Calculated properties

When laitakarite (Bi4Se3) (-1% equibiaxial strain in (10-10)) is calculated with r²SCAN+D3(BJ), the lattice constant c is 40.38 Å, the density is 8.408 g/cm³, the mean distance to the nearest neighbour is 2.939 Å, the shortest distance from Bi to its first shell of neighbours is 2.876 Å, the longest distance from Bi to its first shell of neighbours is 3.082 Å and the strain normal to the (10-10) plane is 0.795 %. Experiment gives unstrained Bi4Se3 (hexagonal axes, R-3m) a = 4.27, c = 40 Å (single crystal, X-ray diffraction).
When IrPtAg2Al4 (space group P4mm) (+3% uniaxial strain along [100]) is calculated with r²SCAN, the lattice constant c is 13.89 Å, the density is 9.732 g/cm³, the mean distance to the nearest neighbour is 2.677 Å, the shortest distance from Al to its first shell of neighbours is 2.581 Å, the longest distance from Al to its first shell of neighbours is 3.092 Å and the mean transverse strain is -1.340 %.
When Pd5Ag2Te (space group I4mm, no. 107) is calculated with GGA-PBEsol (remark: doubtful), the lattice constant c is 5.784 Å and the mean distance to the nearest neighbour is 2.644 Å.
We ran GGA-PBEsol on Zr2OsCo (space group R-3m) (+3% biaxial strain in the (110) plane) (remark: not the ground state) and found that its lattice constant c is 10.98 Å, its density is 10.57 g/cm³, its mean distance to the nearest neighbour is 2.742 Å, its shortest distance from Os to its first shell of neighbours is 2.754 Å, its longest distance from Os to its first shell of neighbours is 2.855 Å and its strain normal to the (110) plane is -3.086 %.
When beta-gallium(II) sulfide (-0.75% [11-20] uniaxial strain) is calculated with HSE06+D3, the lattice constant c is 15.86 Å, the density is 3.853 g/cm³, the mean distance to the nearest neighbour is 2.323 Å, the shortest distance from S to its first shell of neighbours is 2.323 Å, the longest distance from S to its first shell of neighbours is 2.328 Å and the mean transverse strain is 0.291 %. When unstrained GaS (P63/mmc) is measured, the density is 3.86 g/cm³ (298 K). When unstrained GaS (hexagonal, P63/mmc) is measured, a = 3.587, c = 15.492 Å.
When tetragonal TlInTe2 (space group I4/mcm) (-1% biaxial strain in the (100) plane) is calculated with r²SCAN, the lattice constant c is 7.208 Å, the density is 7.070 g/cm³, the mean distance to the nearest neighbour is 3.022 Å, the shortest distance from Te to its first shell of neighbours is 2.828 Å, the longest distance from Te to its first shell of neighbours is 2.828 Å and the strain normal to the (100) plane is 0.873 %. Experiment gives unstrained TlInTe2 (I4/mcm) c = 7.181 Å.
We ran GGA-PBEsol on RbErS2 (space group R-3m) (-2% uniaxial strain along [1-100]) and found that its lattice constant c is 22.60 Å, its density is 5.055 g/cm³, its mean distance to the nearest neighbour is 2.849 Å, its shortest distance from Rb to its first shell of neighbours is 3.271 Å, its longest distance from Rb to its first shell of neighbours is 3.279 Å and its mean transverse strain is 0.622 %. Experiment gives unstrained RbErS2 (R-3m) a = 4.026, c = 22.802 Å.
When WC-type molybdenum monocarbide (-1% [1-100] uniaxial strain) is calculated with r²SCAN, the lattice constant c is 2.822 Å, the density is 8.722 g/cm³, the mean distance to the nearest neighbour is 2.185 Å, the shortest distance from C to its first shell of neighbours is 2.185 Å, the longest distance from C to its first shell of neighbours is 2.192 Å and the mean transverse strain is 0.210 %. Measurements on unstrained MoC (hexagonal, P-6m2) find a = 2.901, c = 2.786 Å (diffraction database reference). Measurements on unstrained MoC (γ, hexagonal, P-6m2) find a density of 8.7 g/cm³.
We ran GGA-PBEsol on InBi (space group P4/nmm) (+4.5% biaxial strain in the (100) plane) and found that its lattice constant c is 5.131 Å, its density is 8.820 g/cm³, its mean distance to the nearest neighbour is 3.103 Å, its shortest distance from In to its first shell of neighbours is 3.103 Å, its longest distance from In to its first shell of neighbours is 4.162 Å and its strain normal to the (100) plane is -4.697 %. Measurements on unstrained InBi (tetragonal PbO (B10) type, P4/nmm) find c = 4.781 Å (X-ray diffraction).
When chalcopyrite magnesium silicon phosphide (space group I-42d, no. 122) (-0.5% [100] uniaxial strain) is calculated with HSE, the lattice constant c is 10.20 Å, the density is 2.293 g/cm³, the mean distance to the nearest neighbour is 2.319 Å, the shortest distance from P to its first shell of neighbours is 2.246 Å, the longest distance from P to its first shell of neighbours is 2.247 Å and the mean transverse strain is 0.193 %. In the lab, unstrained MgSiP2 (I-42d) shows a = 5.72, c = 10.11 Å. In the lab, unstrained MgSiP2 (chalcopyrite, I-42d) shows a density of 2.29 g/cm³ (from lattice constants).
When ordered Sn0.25Ge0.5Si0.25Se2 (space group P-4, no. 81) (-1% equibiaxial strain in (100)) is calculated with HSE, the lattice constant c is 9.574 Å, the density is 4.438 g/cm³, the mean distance to the nearest neighbour is 2.338 Å, the shortest distance from Ge to its first shell of neighbours is 2.353 Å, the longest distance from Ge to its first shell of neighbours is 2.378 Å and the strain normal to the (100) plane is 0.522 %.
We ran r²SCAN on Rb2AgF5 (space group P4/mmm, no. 123) (-1.5% [100] uniaxial strain) and found that its lattice constant c is 4.372 Å, its density is 4.023 g/cm³, its mean distance to the nearest neighbour is 2.267 Å, its shortest distance from Rb to its first shell of neighbours is 2.947 Å, its longest distance from Rb to its first shell of neighbours is 3.040 Å and its mean transverse strain is 0.241 %.
We ran r²SCAN+D3(BJ) on C2H6Mg (space group P21/c) (remark: doubtful) and found that its lattice constant c is 7.252 Å.
When ScZn3AlO6 (space group R3m) (-0.75% biaxial strain in the (11-20) plane) is calculated with HSE, the lattice constant c is 40.92 Å, the density is 4.908 g/cm³, the mean distance to the nearest neighbour is 1.943 Å, the shortest distance from O to its first shell of neighbours is 1.860 Å, the longest distance from O to its first shell of neighbours is 2.132 Å and the strain normal to the (11-20) plane is 0.729 %.
We ran r²SCAN on Sr2AgAuBi2 (space group P-4m2, no. 115) (-1% [100] uniaxial strain) and found that its lattice constant c is 7.168 Å, its density is 8.189 g/cm³, its mean distance to the nearest neighbour is 3.068 Å, its shortest distance from Sr to its first shell of neighbours is 3.067 Å, its longest distance from Sr to its first shell of neighbours is 3.118 Å and its mean transverse strain is 0.343 %.
When Ba2IrPtIn4 (space group Amm2, no. 38) is calculated with r²SCAN (remark: doubtful), the lattice constant c is 11.65 Å and the shortest distance from Ba to its first shell of neighbours is 3.149 Å.
When Ce2Cu2Cd (space group Immm, no. 71) is calculated with GGA-PBEsol (remark: doubtful), the lattice constant c is 7.469 Å.
When Pb4GeS2Se3 (space group R-3m, no. 166) (-1% equibiaxial strain in (11-20)) is calculated with HSE, the lattice constant c is 51.46 Å, the density is 7.561 g/cm³, the mean distance to the nearest neighbour is 2.925 Å, the shortest distance from S to its first shell of neighbours is 2.949 Å, the longest distance from S to its first shell of neighbours is 2.982 Å and the strain normal to the (11-20) plane is 0.713 %.
When ordered Sn0.5Ge0.25Si0.25 (space group R-3m, no. 166) (+1.2% equibiaxial strain in (11-20)) is calculated with r²SCAN, the lattice constant c is 42.89 Å, the density is 4.931 g/cm³, the mean distance to the nearest neighbour is 2.621 Å, the shortest distance from Sn to its first shell of neighbours is 2.636 Å, the longest distance from Sn to its first shell of neighbours is 2.750 Å and the strain normal to the (11-20) plane is -0.846 %.
We ran r²SCAN on Hf2InN (space group R-3m, no. 166) (+2% [11-20] uniaxial strain) and found that its lattice constant c is 22.12 Å, its density is 11.98 g/cm³, its mean distance to the nearest neighbour is 2.443 Å, its shortest distance from N to its first shell of neighbours is 2.229 Å, its longest distance from N to its first shell of neighbours is 2.253 Å and its mean transverse strain is -0.503 %.
We ran r²SCAN on Ba2CuFeO3S (space group P4/nmm, no. 129) (-2.4% equibiaxial strain in (100)) and found that its lattice constant c is 16.12 Å, its density is 6.091 g/cm³, its mean distance to the nearest neighbour is 2.231 Å, its shortest distance from O to its first shell of neighbours is 1.883 Å, its longest distance from O to its first shell of neighbours is 2.070 Å and its strain normal to the (100) plane is 2.207 %.
We ran GGA-PBEsol on calcium thioaluminate (space group I422, no. 97) (+0.8% [100] uniaxial strain) and found that its lattice constant c is 5.856 Å, its density is 2.481 g/cm³, its mean distance to the nearest neighbour is 2.368 Å, its shortest distance from Ca to its first shell of neighbours is 3.004 Å, its longest distance from Ca to its first shell of neighbours is 3.039 Å and its mean transverse strain is -0.221 %.
We ran HSE06+D3 on CS2 (space group Cmce) (-0.8% biaxial strain in the (001) plane) (remark: doubtful: two programs disagree under rVV10) and found that its lattice constant c is 9.704 Å. Experimentally, CS2 (Cmce) has a = 6.344, b = 5.524, c = 8.997 Å (single crystal, 143 K, single-crystal X-ray diffraction, on the paper's own axes).
When CrRhPtPd (space group P4mm, no. 99) (+3% equibiaxial strain in (100)) is calculated with r²SCAN, the lattice constant c is 7.967 Å, the density is 12.73 g/cm³, the mean distance to the nearest neighbour is 2.666 Å, the shortest distance from Pd to its first shell of neighbours is 2.673 Å, the longest distance from Pd to its first shell of neighbours is 2.902 Å and the strain normal to the (100) plane is -1.510 %.